Calculated properties

When LiZnP (F-43m) is measured, the volume is 16.08 Å³/atom (diffraction). LiZnP [#216] was studied in DFT (r2SCAN), where its atomic volume equals 15.5 Å³/atom.